DFT results

MgAsPN4 (Cc) | PET-MAD-S 1.6 (machine-learned potential) (remark: without LO-TO splitting) | highest zone-center phonon: 1086 cm-1
BaTiAs2O8 (P-3m1) | GGA-PBEsol (remark: without LO-TO splitting) | highest zone-center phonon: 971 cm-1
Pt4AgTiCu4 (Pmmm), -4.5% biaxial strain in the (100) plane | CHGNet 0.3.0 (machine-learned potential) (remark: without LO-TO splitting) | highest zone-center phonon: 204 cm-1
alpha-RbN3 | GGA-PBEsol (remark: without LO-TO splitting) | highest zone-center phonon: 2092 cm-1 [expt.: highest zone-centre phonon = 2008 cm⁻¹ (infrared)]
Ba2NiSi3 (Pmm2) | GGA-PBEsol (remark: without LO-TO splitting) | highest zone-center phonon: 402 cm-1
Ca4ZnO5 (I4), +3.6% shear strain between [001] and [110] | GGA-PBEsol (remark: without LO-TO splitting) | highest zone-center phonon: 440 cm-1
Ge5Si3 (Cm), -2% biaxial strain in the (010) plane | PET-OMat-S (machine-learned potential) (remark: without LO-TO splitting) | highest zone-center phonon: 410 cm-1
LaScPt2Zn (I-4m2), -3% biaxial strain in the (001) plane | PET-OMAD-S (machine-learned potential) (remark: without LO-TO splitting) | highest zone-center phonon: 247 cm-1
delta-AuSn (P63/mmc) | MACE-MPA-0 (machine-learned potential) (remark: without LO-TO splitting) | highest zone-center phonon: 143 cm-1
Hg3S2Se (Imm2) | GGA-PBEsol (remark: without LO-TO splitting) | highest zone-center phonon: 272 cm-1
HgZn4Te4S (I-4) | LDA (remark: without LO-TO splitting) | highest zone-center phonon: 297 cm-1
Rb2H2S (C2/c) | r²SCAN (remark: without LO-TO splitting) | highest zone-center phonon: 4255 cm-1
LiCdPTe4 (I-4), -0.8% uniaxial strain along [110] | r²SCAN (remark: without LO-TO splitting) | highest zone-center phonon: 354 cm-1
HfO2 (P-3m1) | rev-vdW-DF2 (remark: without LO-TO splitting) | highest zone-center phonon: 555 cm-1 [expt.: HfO2 (monoclinic, P21/c): highest zone-centre phonon = 774 cm⁻¹ (highest Raman-active mode, Raman spectroscopy)]
MgGe2 (R-3m) | PET-OMAD-S (machine-learned potential) (remark: without LO-TO splitting) | highest zone-center phonon: 239 cm-1
VCo3Al2 (P4/mmm) | GGA-PBEsol (remark: without LO-TO splitting) | highest zone-center phonon: 372 cm-1